Calculated properties

Crystal	Space group	Case	lab value	Functional	Remark	Largest spin moment on one atom [μB]
tungsten sulfide (WS3)	Pm-3m, No. 221	W-site vanadium, 1 in 8	-	r2SCAN meta-GGA	-	0.087
spinel ZnCr2S4	Fd-3m	-	-	HSE06 hybrid DFT	-	2.842
Co3O4	Fd-3m	-	ordered moment 3.26 μB (spinel, powder, for Co, 4.2 K, neutron diffraction)	vdW-DF	not the ground state	2.349
CrSiTe3	R-3, No. 148	isolated sheet, 1 layer	-	r2SCAN+D3(BJ)	-	3.321
PaS2	Fm-3m	-	-	DFT-LDA	-	0.741
Ti2CrN3	P-3m1	(10-10) surface, 10.3 Å film	-	DFT (PBEsol)	doubtful: the result may have an error that comes from the set-up or the analysis	1.579
orthorhombic BaSi2	Pnma	neutral Ba vacancy (9-fold site), 24-atom cell	-	WC	-	0.013
LaNdO3	P3m1	(11-20) surface, 3.8 Å film	-	DFT-LDA	-	2.822
iron cobalt silicide (FeCoSi2)	P21, No. 4	(100) face, 4.4 Å film	-	DFT (PBE)	-	1.826
manganese bismuth telluride (MnBi2Te4)	R-3m, No. 166	-	ordered moment 4.04 μB (for Mn, 10 K, neutron powder diffraction)	LAK	-	4.325
cesium rubidium chloride (Cs5RbCl6)	P-3m1, No. 164	neutral Cl vacancy (V_{Cl}) (site 1 of 3), 36-atom cell	-	r2SCAN+D3(BJ)-ATM	-	0.019
Cd4Sc4In4O15N	R3m, No. 160	-	-	DFT-LDA	-	0.457